In2O3 [Pnma] was studied in DFT (r2SCAN), where its volume equals 12 Å³ per atom. Experiment gives In2O3 (R-3c) a volume of 12.61 Å³/atom (diffraction).
Within r2SCAN+rVV10, BeSnP2 [Pna21] is found to have a volume of 20 Å³ per atom.
Within DFT (r2SCAN), Ni11Pt2B12 [C2/m] is found to have a volume of 8 Å³ per atom.
BaZn2Sb2 [Pnma] was studied in r2SCAN+rVV10, where its volume equals 27 Å³ per atom.